We ran DFT (PBEsol) on Rb2YGaBr6 (No. 148) and found that its V/N is 35.7 A^3/atom. Experimentally, unstrained TaNO (P21/c) has a volume of 10.76 Å³/atom (diffraction). We ran PET-OMAD-S+D3(BJ) (machine-learned potential) on beta-TaNO (+1.6% (010) biaxial strain) and found that its V/N is 10.6 A^3/atom. We ran MVS on BaNiO3 (barium nickel trioxide) (No. 186) (+0.8% uniaxial deformation along [1-100]) and found that its calculated E_g (direct) is 1.343 eV. When RbScO2 (No. 194) is calculated with BEEF-vdW, the calculated E_g (direct) is 3.976 eV. We ran DFT (PBEsol) on Ba2HfS4 (I4/mmm) (remark: without LO-TO splitting) and found that its highest Γ-point phonon frequency is 374 1/cm. When Hf2Ti2O (No. 123) (constrained to the Hf2Zr2O lattice) is calculated with HSE06 hybrid DFT, the electronic DOS in a window of about ±0.2 eV centered on the Fermi energy is 0.496 states/eV per atom. When Sc2RuPd (No. 225) is calculated with HSE06 hybrid DFT, the calculated band gap E_g is 0.00 eV. We ran r2SCAN meta-GGA on Ca5Au2O8 (No. 139) and found that its formation energy per atom is -2.24 eV per atom.